First-principles data

According to WC, PtCu2Al (Fm-3m) has a computed band gap Eg of 0.00 eV.

In experiments on BaCd2As2 (P-3m1), the band gap is 0.4 eV (CaAl2Si2-type trigonal, ceramic, four-probe electrical resistivity versus temperature). At the LDA level, CaAl2Si2-type BaCd2As2 shows a computed band gap Eg of 0.24 eV.

According to r2SCAN, trigonal PtRh (P-3m1) has a computed band gap Eg of 0.00 eV.

At the HSE06 level, tetragonal SnGeSi4 (I-4m2) (+1.5% equibiaxial strain in (001)) shows a computed band gap Eg of 0.77 eV.